{"compound": "orthorhombic ZrAuGa(010) surface", "space_group": "Pnma", "system": "8.0 Å film", "method": "r2SCAN", "N(E) within ~0.2 eV of E_F [states/eV per atom]": 0.837}
{"compound": "IrAu2Zn5", "space_group": "Fmmm", "method": "LDA", "N(E) within ~0.4 eV of E_F [states/eV per atom]": 0.273}
{"compound": "orthorhombic LaO2", "space_group": "Immm", "system": "substitutional titanium impurity at the lanthanum site (TiLa), 1 in 10", "method": "PBEsol", "cell parameter a [Å]": 3.657, "lattice constant b [Å]": 4.305, "unit-cell edge length c [Å]": 11.96, "avg. dopant–NN distance (8 neighbors) [Å]": 2.300, "change in cell volume per atom [%]": -2.553}
{"compound": "rhombohedral LaYS2", "space_group": "R-3m", "system": "neutral lanthanum vacancy (VLa), 28-atom cell, from the pure elements", "method": "r2SCAN+SOC", "energy of formation [eV]": 1.76}
{"compound": "CuGeO3", "system": "Cr substituting for Cu in a sheet, 1 in 6", "method": "PBEsol", "substitutional energy [eV]": -2.22}
{"compound": "monoclinic Pb4SnSe4Te", "space_group": "Cm", "method": "HSE06", "atomic volume [Å3/atom]": 29.9}
{"compound": "CaCu2Al", "space_group": "P63/mmc", "system": "(10-10) surface, 3.6 Å film", "method": "r2SCAN", "mean nearest-neighbour (NN) spacing [Å]": 2.538, "film thickness t from the outermost nuclear positions [Å]": 3.015, "shortest interatomic distance [Å]": 2.476}
{"compound": "cubic LaFeF6(001) surface", "space_group": "Fm-3m", "system": "12.8 Å film", "method": "PBEsol", "maximum atom-resolved spin moment [μ_B]": 4.054}
{"compound": "monoclinic HfSSe", "space_group": "C2/c", "method": "HSE12s", "calculated lowest direct bandgap [eV]": 1.567}
{"compound": "tetragonal Cs2ZnSnTe4", "space_group": "I-42m", "method": "r2SCAN+SOC", "remark": "doubtful: it includes the strain energy of another functional's geometry", "formation energy from the elements [eV atom⁻¹]": -0.80}
{"compound": "RuS", "space_group": "P4/nmm", "system": "sheet, 1 layer", "method": "r2SCAN+rVV10+SOC", "E_vac − E_F [eV]": 4.81}
{"compound": "monoclinic LaCoN3(010) surface", "space_group": "C2/m", "system": "4.0 Å film", "method": "BLYP", "electron affinity (EA) [eV]": 2.37}
{"compound": "monoclinic GeSi3C3Sn", "space_group": "Pm", "system": "substitutional bismuth impurity at the tin site (BiSn), 1 in 4", "method": "PBEsol", "substitutional energy [eV]": 1.19}
{"compound": "monoclinic Ta6Nb5(100) surface", "space_group": "C2/m", "system": "11.7 Å film", "method": "PBEsol", "surface energy γ [J m-2]": 2.80}
{"compound": "tetragonal ScSbSe(110) surface", "space_group": "P4/nmm", "system": "10.7 Å film", "method": "r2SCAN", "mean nearest-neighbour (NN) spacing [Å]": 2.726, "film thickness t from the outermost nuclear positions [Å]": 8.339, "shortest interatomic distance [Å]": 2.562}
{"compound": "WPd6Zn", "space_group": "P4/mmm", "system": "neutral Zn vacancy, 32-atom cell", "method": "PBEsol", "N(E) within ~0.4 eV of E_F [states/eV per atom]": 0.534}
{"compound": "tetragonal BaIr2B2", "space_group": "I4/mmm", "method": "r2SCAN", "cell parameter a [Å]": 3.943, "unit-cell edge length c [Å]": 11.45, "crystallographic density D_x [g cm⁻³]": 10.13, "mean nearest-neighbour (NN) spacing [Å]": 2.391, "shortest interatomic distance [Å]": 2.119, "experiment": "a = 3.935 Å"}
{"compound": "orthorhombic Zr3AlS", "space_group": "Cmcm", "system": "neutral zirconium vacancy (VZr) (15-fold site), 30-atom cell", "method": "PBEsol", "N(E) within ~0.4 eV of E_F [states/eV per atom]": 0.703}
{"compound": "orthorhombic Mn2Al3Ga3", "space_group": "C222", "method": "BLYP", "remark": "doubtful: it includes the strain energy of another functional's geometry", "formation energy from the elements [eV atom⁻¹]": -0.02}
{"compound": "BeZn3SeTe3", "space_group": "Cm", "system": "(010) surface, 10.3 Å film", "method": "vdW-DF3-opt1", "IP [eV]": 5.47}
{"compound": "monoclinic TiSn3S4Se4", "space_group": "Pm", "system": "substitutional antimony impurity at the tin site (SbSn) (site 3 of 3), 1 in 6", "method": "r2SCAN+D3(BJ)+SOC", "remark": "doubtful: it includes the strain energy of another functional's geometry", "substitutional energy [eV]": 0.90}
{"compound": "Au4Cu2ZrPbTe8", "space_group": "Amm2", "method": "PBEsol", "atomic volume [Å3/atom]": 29.9}
{"compound": "orthorhombic Mg8S3O2SeTe2", "space_group": "Pmm2", "method": "r2SCAN", "crystallographic density D_x [g cm⁻³]": 3.100, "mean nearest-neighbour (NN) spacing [Å]": 2.279, "cell parameter a [Å]": 4.025, "lattice constant b [Å]": 8.124, "unit-cell edge length c [Å]": 10.76, "mean shortest distance from Mg to any other atom [Å]": 2.177}
{"compound": "trigonal CrGa2S4", "space_group": "P-3m1", "method": "LDA", "magnetization M [μ_B/atom]": 0.29}